Simulation summary

r2SCAN run on VMnFeGa in F-43m (remark: doubtful) finished: average volume per atom = 13 Å3/atom
PBEsol run on Ru₄Pd₄Ni in I4/mmm, +3% uniaxial strain along [001], other dimensions held finished: density of states within about 0.2 eV of the Fermi energy = 1.499 states/eV per atom, strain energy E_s = 14.16 meV per atom, uniaxial stress (+ tensile, − compressive) = 10.90 GPa
HSE06 run on ScV₂B₆ in P6/mmm, P6/mmm order with 50% unlike pairs finished: density of states within about 0.4 eV of the Fermi energy = 0.245 states/eV per atom
DD-RSH-CAM run on KC₂N₂I in C2/m, +2% uniaxial strain along [010] finished: calculated smallest direct gap = 8.167 eV
HISS run on Sc3CoAg2 in Cmmm, -1.2% biaxial strain in the (001) plane finished: average volume per atom = 18 Å3/atom
HSE06 run on SiO₂ in P6₃22 finished: calculated smallest direct gap = 7.351 eV; vs expt.: SiO2 (P42/mnm): optical gap = 8.75 eV (single crystal, 290 K, optical absorption threshold)
PBEsol run on Co₂Cu₄Al in C2/m finished: average volume per atom = 11 Å3/atom
PBEsol run on NaO in P63/mmc finished: average volume per atom = 12 Å3/atom; vs expt.: NaO (P-62m): volume = 12.40 Å³/atom (diffraction)
r2SCAN run on Ta₄V₅ in I4/mmm, on the lattice of Ta4Nb5 finished: bulk modulus K = 103 GPa
LDA run on Ti₂ZrSe₄Te₂ in P3̄m1 finished: density of states within about 0.2 eV of the Fermi energy = 0.331 states/eV per atom
PBEsol run on ScAg₂O₄ in I4₁/a, +2% biaxial strain in the (001) plane finished: calculated bandgap energy = 0.0 eV
r2SCAN run on Rb₂TeCl₄Br₂ in I4/mmm, +1.6% uniaxial strain along [110], other dimensions held finished: m_e* = 0.54 m_0
PBEsol run on Si₃Ge₅O₁₆ in P1, at 1.5 GPa (remark: doubtful) finished: hole conductivity effective mass (directional harmonic mean) = 3.807 m_0
HSE06 run on MgHg₃S₂Se₂ in R3m finished: calculated bandgap energy = 0.5 eV
TM run on ZrTa₂Fe₃ in P4/mmm, no spin (remark: doubtful: it includes the strain energy of another functional's geometry) finished: energy relative to the ferromagnetically initialized state = 114.9 meV per Fe atom
GAM run on Y₃Co₂Zn in P4/mmm finished: magnetization M = 0.1 μB/atom
PET-OMAD-S (machine-learned potential) run on Mg4In4Sn in Cm finished: polycrystalline shear modulus in the Voigt-Reuss-Hill approximation = 8.48 GPa, Young's modulus (Voigt–Reuss–Hill average) = 23.83 GPa, ν_H = 0.406, longitudinal sound velocity v_l (polycrystalline) = 3.161 km s⁻¹, polycrystalline shear wave velocity = 1.258 km s⁻¹, Debye temperature Θ_D from the average sound velocity = 148.7 K
LDA run on CrB-type MnB, +3% biaxial strain in the (001) plane, other dimensions held finished: density of states within about 0.2 eV of the Fermi energy = 0.704 states/eV per atom, ⟨v_F⟩ = 2.503 10⁵ m/s, spin polarisation near the Fermi level = 21.28 %, largest local magnetic moment (spin contribution) = 1.699 μB
AM05 run on Ni₈Bi₂P in Immm finished: density of states within about 0.4 eV of the Fermi energy = 0.872 states/eV per atom
LDA run on IrNi in Pm3̄m finished: average volume per atom = 12 Å3/atom
B3LYP run on Cd₂BiPSe₆ in Cmc2₁ finished: calculated bandgap energy = 1.9 eV
LDA run on Rh₂CoPtAl₄ in R3̄m, +1% biaxial strain in the (0001) plane finished: magnetization M = 0.1 μB/atom
HSE06 run on YbI₂ in Pnnm finished: bulk modulus K = 17 GPa
rev-vdW-DF2 run on AsSeBr in P3m1 finished: m_e* = 0.40 m_0